orthorhombic MgZn4S5 (Imm2) by MACE-MPA-0 (machine-learned potential) => average volume per atom 20.8 Å³ per atom
VTaC2 (R-3m) by DFT-PBE => average volume per atom 10.2 Å³ per atom
orthorhombic GeSiO4 (C222_1) by DFT-PBEsol => average volume per atom 14.6 Å³ per atom
mixed-valence perovskite CsAuI3 by MACE-MPA-0 (machine-learned potential) => average volume per atom 45.7 Å³ per atom [lab value: volume = 41.49 Å³/atom (297 K, diffraction)]
trigonal LiIn2 (P-3m1) by PET-OMat-S (machine-learned potential) => average volume per atom 23.5 Å³ per atom
NaLiCuW2O8 (P1) by LDA+U => average volume per atom 10.7 Å³ per atom
Sc2Y (R-3m) by PET-OMAD-S (machine-learned potential) => average volume per atom 25.9 Å³ per atom
orthorhombic Mg3ZnO4 (Cmmm) by BLYP+D3 => average volume per atom 9.6 Å³ per atom